| Formula | Symmetry | System | Method | Result | experiment |
|---|---|---|---|---|---|
| Zn2Cd2SeS3 | No. 5 | - | DFT (PBEsol) | mean atomic volume 23 Å³ per atom | - |
| GaScYN3 | No. 156 | under uniaxial strain of +0.5% in the [1-100] direction | DFT (LDA) | mean atomic volume 11 Å³ per atom | - |
| TiS | P-6m2 | - | DFT (LDA) | mean atomic volume 14 Å³ per atom | TiS (R-3m): volume 14.86 Å³/atom (diffraction) |
| V4Au3 | P6/mmm | - | hybrid DFT (HSE06) | computed E_gap 0.0 eV | - |